DFT results

* MnGa2O2F4 in P42/mnm: HSE06 calculated E_g (direct) 3.40 eV
* Zr3Al in P63/mmc: r2SCAN mean atomic volume 21 A^3/atom [experimental value: Zr3Al (Pm-3m): volume 21.18 Å³/atom (diffraction)]